| Compound | Space group | System | Method | Remark | Result | measured |
|---|---|---|---|---|---|---|
| Fe3TlSe3 | P63/m | - | r²SCAN | - | net moment 1.00 μB per atom | - |
| Ga2AlSbAs2 | Imm2 | - | BLYP+D3 | doubtful: the gap is so narrow that the bands may be inverted | mean electron mass 0.02 electron masses | - |
| PbZnSe2 | R3m | - | LDA | - | mean electron mass 0.21 electron masses | - |
| MgZn3O4 | Cm | +1.5% biaxial strain in the (001) plane | GGA-PBEsol | - | mean electron mass 0.19 electron masses | - |
| wurtzite Si0.5Ge0.5 | P6_3mc | - | GGA-PBEsol | - | volume 21.2 Å³ per atom | - |
| ordered Nb0.5Ta0.5B | P4/mmm | cell parameters taken from NbTaC2 | GGA-PBEsol | - | density of states within about 0.2 eV of the Fermi level 0.193 states/eV per atom; mean Fermi velocity 5.880 10⁵ m/s | - |
| Ni4B3 | Pnma | under biaxial strain of +1.6% in the (010) plane, other dimensions fixed | GGA-PBEsol | - | mean distance to the nearest neighbour 2.002 Å; shortest distance from B to its first shell of neighbours 1.791 Å; longest distance from B to its first shell of neighbours 2.429 Å | - |
| HfZrVTe6 | P3m1 | +1.5% uniaxial strain along [1-100] | PBE+D3(BJ) | - | computed band gap 0.00 eV | - |
| beta-SnTe | - | - | GGA-PBE | - | volume 32.6 Å³ per atom | volume 31.45 Å³/atom (diffraction) |
| TiMoN2 | P3m1 | - | LDA | - | net moment 0.00 μB per atom | - |
| SrHgPCl | Pmm2 | - | GGA-PBE | - | hole mass (harmonic mean over directions) 1.057 m_e; shear modulus (Hill average) 10.80 GPa; Young's modulus (Hill average) 27.86 GPa; Poisson's ratio (Hill average) 0.290; longitudinal speed of sound in a polycrystal 2.703 km/s | - |
| HfTa2NbO8 | Imm2 | -1% axial strain in the [010] direction | MACE-MPA-0 (machine-learned potential) | - | volume 12.2 Å³ per atom | - |
| InAlO3 | C2/m | - | SevenNet-0+D3(BJ) (machine-learned potential) | - | energy of formation -2.29 eV per atom | - |
| H2CdO2 | P-3m1 | +1% biaxial strain in the (0001) plane | LDA | - | energy relative to the unstrained cell 0.938 meV/atom; mean in-plane stress, positive in tension 1.582 GPa | - |
| Cd4HfSnO8 | P2/m | +1% (010) biaxial strain | PBE0@PBE | - | computed smallest direct gap 2.812 eV | - |
| WP | P63/mmc | - | r²SCAN | doubtful: it includes the strain energy of another functional's geometry | energy relative to the WC type structure 80.86 meV/atom | - |
| Fe2SbBr | R-3m | - | r²SCAN | - | net moment 1.47 μB per atom | - |
| BaSrTi2O6 | P4/mmm | +1% uniaxial strain along [001] | GW (G0W0@PBE) | - | computed smallest direct gap 3.420 eV | BaSrTi2O6 (alloy, Pm-3m): smallest direct gap 3.96 eV (film, optical transmittance) |
| Sc3BiO6 | R3 | +1.5% axial strain along [0001] at fixed cross-section | revPBE | - | computed smallest direct gap 3.180 eV | - |
| Fe2PtNi | P2/m | - | optB88-vdW | - | computed band gap 0.00 eV | - |
| FeSi-type CoSi | - | cell parameters taken from CoGe | GGA-PBE | - | lowest optical phonon at the zone centre (negative if imaginary) 108.9 cm⁻¹ | - |
| Pd2Ni2SeSTe2 | P3m1 | - | GGA-PBE | - | volume 18.3 Å³ per atom | - |
| Er2CoGa3 | P63/mmc | - | GGA-PBE | - | volume 19.0 Å³ per atom | - |
| WO3 | Cmcm | under +1.5% shear between [001] and [100] | GGA-PBE | doubtful | hole mass (harmonic mean over directions) 1.649 m_e | - |
| VFeP | F-43m | - | GGA-PBEsol | - | Poisson's ratio (Hill average) 0.283; longitudinal speed of sound in a polycrystal 7.952 km/s; transverse speed of sound in a polycrystal 4.372 km/s; elastic Debye temperature 626.9 K | - |
| cubic La2O3 | Ia-3 | - | LDA | doubtful: it includes the strain energy of another functional's geometry | energy of formation -3.63 eV per atom | La2O3 (P-3m1): formation enthalpy -1793 kJ/mol (298 K, combustion calorimetry) |
| CoPtPdNi | Cmmm | - | SevenNet-l3i5 (machine-learned potential) | - | volume 13.5 Å³ per atom | - |
| PtS | P4_2/mmc | under +5.4% shear between [110] and [001] | LDA | without LO-TO splitting | top optical phonon 483 cm⁻¹ | - |
| Pt2Si | I4/mmm | +3.6% axial strain along [100] at fixed cross-section | GGA-PBEsol | without LO-TO splitting | top optical phonon 322 cm⁻¹ | - |
| ordered GaP0.5As0.5 | P-4m2 | cell parameters taken from In2PAs | PET-OMAD-S (machine-learned potential) | without LO-TO splitting | top optical phonon 262 cm⁻¹ | - |
| ReSTe | P-6m2 | pressure: 8 GPa | r²SCAN | - | density of states within about 0.2 eV of the Fermi level 0.754 states/eV per atom | - |
| YLuAl2O6 | I-42m | - | GGA-PBE | - | energy of formation -3.28 eV per atom | - |